| Compound | Space group | Case | expt. | Theory | Remark | Compression modulus [GPa] |
|---|---|---|---|---|---|---|
| CuBaH3 | Pm-3m | - | - | SevenNet-0 (machine-learned potential) | - | 60 |
| AlN | Pa-3 | - | AlN (wurtzite, P63mc): bulk modulus = 210 GPa (300 K) | DFT-PBEsol | - | 190 |
| TiNiAl2 | Fm-3m | - | - | DFT (r2SCAN) | doubtful | 131 |
| HfGeO$_4$ | C2/m | - | HfGeO4 (I41/a): bulk modulus = 242 GPa (high-pressure angle-dispersive powder X-ray diffraction) | SevenNet-0 (machine-learned potential) | - | 142 |
| Ag$_{11}$CuSn$_4$ | Pm | - | - | SevenNet-0 (machine-learned potential) | - | 74 |
| Sc$_3$InAlN$_5$ | Cm | - | - | PET-OMAD-S (machine-learned potential) | - | 204 |
| HfVWC2 | R3m | - | - | PET-OMAD-S (machine-learned potential) | - | 234 |
| MgNi$_2$Ga | Fm$\bar{3}$m | - | - | DFT (r2SCAN) | - | 139 |
| Cs$_2$SnPbI$_6$ | P4/mmm | - | - | DFT-PBEsol | - | 18 |
| Ga2PAs | Cm | on the lattice of In2PAs | - | GFN1-xTB (tight binding) | - | 27 |
| β-InSe | P63/mmc | - | InSe (γ, R3m): bulk modulus = 24 GPa (single crystal, single-crystal XRD) | PBEsol+D3(BJ) | - | 34 |
| quartz (SiO$_2$) | P3$_2$21 | - | bulk modulus = 36.6 GPa (quartz, isotropic polycrystalline average) | DFT-PBE | - | 37 |
| Zr2InB | P63/mmc | - | - | MACE-MPA-0 (machine-learned potential) | - | 96 |
| Zn6SSe3Te2 | P3m1 | - | - | Stillinger-Weber (force field) | - | 84 |
| CrMnB4 | Pmmm | - | - | PET-OMat-S (machine-learned potential) | not the ground state | 248 |
| In$_3$P$_2$As | C222 | - | - | GFN1-xTB (tight binding) | - | 62 |